First-principles data

| Formula | Method | Electronic permittivity | experimental value |
|---|---|---|---|
| X2-Y2SiO5 | RPBE | 3.44 | electronic permittivity = 3.12 (middle principal value, infrared generalized ellipsometry) |